Calculated properties

spinel Y$_2$CdSe$_4$ in #227 (+0.75% shear strain between [110] and [001]) was studied in HSE06@PBE, where its theoretical VBM–CBM gap equals 1.48 eV.
Within PET-OMAD-S (machine-learned potential), Ge$_3$Si$_3$N$_8$ in #146 is found to have a lowest optical phonon frequency at Γ (imaginary shown as negative) of 166.6 cm⁻¹.
Al$_2$ScYN$_4$ in #10 was studied in GGA-PBE, where its theoretical VBM–CBM gap equals 0.68 eV.
NiCo$_2$Fe in #65 (-1.5% biaxial strain in the (001) plane) was studied in GGA-PBE, where its largest Fe–ligand distance in the first coordination shell equals 2.523 Å and its out-of-plane strain normal to (001) equals 1.388 %.
Within GGA-PBEsol, Cs$_2$ClBr in #225 is found to have a unit cell dimension a of 8.332 Å, a density of 4.377 g cm⁻³ and a mean nearest-neighbour (NN) spacing of 3.608 Å.
Within GGA-PBEsol, RuNiCuAl in P4mm (+2% uniaxial strain along [001], other dimensions held) is found to have a mean density of states in a window of roughly ±0.2 eV centred on E$_F$ of 1.001 states/eV per atom, a mean Fermi velocity ⟨v$_F$⟩ of 2.577 10⁵ m/s and a strain energy of 3.543 meV/atom.
Within HSE03, Ge$_3$Hf$_3$N$_8$ in #6 is found to have a theoretical VBM–CBM gap of 2.64 eV.
Within WC, GeSnO$_3$ in #221 (on the lattice of GeTiO3) is found to have a theoretical minimum vertical band gap of 2.378 eV.
Within MACE-MPA-0 (machine-learned potential), Pd2Ni2SiGe3 in Pm is found to have a formation energy of -0.40 eV atom⁻¹.
In the lab, FeNi (P4/mmm) shows a volume of 11.49 Å³/atom (diffraction). FeNi in #221 was studied in GGA-PBE, where its mean atomic volume equals 11.6 Å³ per atom.
SnGe in #160 (+1% biaxial strain in the (0001) plane) was studied in GFN1-xTB (tight binding), where its mean atomic volume equals 28.8 Å³ per atom.
MoWSe$_2$Te$_2$ in #187 (+1% biaxial strain in the (0001) plane) was studied in MACE-MPA-0+D3(BJ) (machine-learned potential), where its mean atomic volume equals 22.6 Å³ per atom.
Within rev-vdW-DF2, GaSc3O6 in R3 (+2% biaxial strain in the (0001) plane) is found to have an orientationally averaged effective hole mass (harmonic average) of 1.176 mₑ.
HfNb2Mo3N6 in P3m1 (-1.5% uniaxial strain along [1-100]) was studied in r²SCAN, where its theoretical VBM–CBM gap equals 0.00 eV.
As measured, SiZrO4 (zircon, I41/amd) has a density of 4.7 g/cm³ (298 K). SiZrO$_4$ in #119 was studied in GGA-PBE, where its unit cell dimension a equals 3.753 Å, its cell length c equals 9.958 Å, its density equals 4.340 g cm⁻³, its mean nearest-neighbour (NN) spacing equals 1.845 Å, its distance from oxygen to the closest atom in its first coordination shell equals 1.752 Å and its largest O–ligand distance in the first coordination shell equals 1.899 Å.
TiZrGe$_2$ in #38 (-1.5% uniaxial strain along [100]) was studied in GGA-PBE, where its unit cell dimension a equals 7.438 Å, its b lattice parameter equals 3.885 Å, its cell length c equals 4.926 Å, its density equals 6.635 g cm⁻³, its mean nearest-neighbour (NN) spacing equals 2.660 Å and its distance from germanium to the closest atom in its first coordination shell equals 2.626 Å.
Within GGA-PBEsol, CdZn4O5 in Cm (-1.6% biaxial strain in the (001) plane) is found to have a theoretical minimum vertical band gap of 0.223 eV.
Within GGA-PBEsol, Nb$_3$TaP$_4$ in #5 (-3% biaxial strain in the (010) plane) is found to have a largest Nb–ligand distance in the first coordination shell of 2.501 Å and an out-of-plane strain normal to (010) of 3.053 %.
Within LDA, Co$_2$P in #225 (on the lattice of Ir2P) is found to have a mean density of states in a window of roughly ±0.2 eV centred on E$_F$ of 0.925 states/eV per atom, a mean Fermi velocity ⟨v$_F$⟩ of 3.206 10⁵ m/s, a G$_{Hill}$ of 57.39 GPa, a VRH Young's modulus of 132.6 GPa, a second-order elastic constant C$_{11}$ of 180.0 GPa and a second-order elastic constant C$_{12}$ of 6.09 GPa.
Ga2AlSb3 in Cm was studied in GGA-PBE, where its mean atomic volume equals 30.0 Å³ per atom.
Within HSE, a 2D sheet of HfSSe (remark: doubtful) is found to have an ionization potential of 6.17 eV.
Within HSE, Sc$_2$GeHfO$_6$ in #148 (at 3 GPa) is found to have a theoretical VBM–CBM gap of 3.67 eV.
TiSi$_2$C$_3$ in #156 was studied in PET-OMat-S (machine-learned potential), where its formation energy equals -0.17 eV atom⁻¹.
WHfN in #8 was studied in r2SCAN+rVV10, where its theoretical VBM–CBM gap equals 0.00 eV.